Simulation summary

In3GaSb4 [Cm]; MACE-MPA-0 (machine-learned potential); average volume per atom 34.4 Å³ per atom
ZrBr4 [P2/c], -1.5% biaxial strain in the (001) plane; rev-vdW-DF2; average volume per atom 31.7 Å³ per atom
CrCoSi [Pnma]; PBE; average volume per atom 11.9 Å³ per atom
Fe2Co5 [I4/mmm], -1.5% (001) biaxial strain; PET-OMat-S (machine-learned potential); average volume per atom 11.0 Å³ per atom
GeF2 [Fm-3m]; PBEsol; average volume per atom 13.4 Å³ per atom; vs experiment: GeF2 (P212121): volume 16.73 Å³/atom (diffraction)
SnSi5 [P3m1], +1% (0001) biaxial strain; GFN1-xTB (tight binding); average volume per atom 23.7 Å³ per atom
TiSiC2 [P3m1], +1% biaxial strain in the (0001) plane; LDA; average volume per atom 11.3 Å³ per atom
K2PdC2 [P-3m1], -1.2% strain applied along the [0001] axis; rSCAN; average volume per atom 23.4 Å³ per atom
AlBNAs [R3m], at a pressure of 1 GPa; rev-vdW-DF2; average volume per atom 12.7 Å³ per atom
AuFeOTe [Cmme]; PBE; average volume per atom 19.3 Å³ per atom
spinel MnRh2O4; PBEsol; average volume per atom 11.2 Å³ per atom
zincochromite (ZnCr2O4), +2.4% (001) biaxial strain; r2SCAN (remark: not the ground state); average volume per atom 10.5 Å³ per atom; vs experiment: unstrained ZnCr2O4 (Fd-3m): volume 10.32 Å³/atom (298 K, diffraction)
ordered Mg0.2Zn0.8O [R-3m], -0.5% (0001) biaxial strain; MACE-MPA-0 (machine-learned potential); average volume per atom 10.0 Å³ per atom
NbSSe [R3m]; LDA; average volume per atom 19.6 Å³ per atom
LiMgAuSn [F-43m]; r2SCAN; average volume per atom 18.3 Å³ per atom; vs experiment: volume 16.89 Å³/atom (diffraction)
HgCdSnSe2S2 [C2]; PET-OMAD-S (machine-learned potential); average volume per atom 27.2 Å³ per atom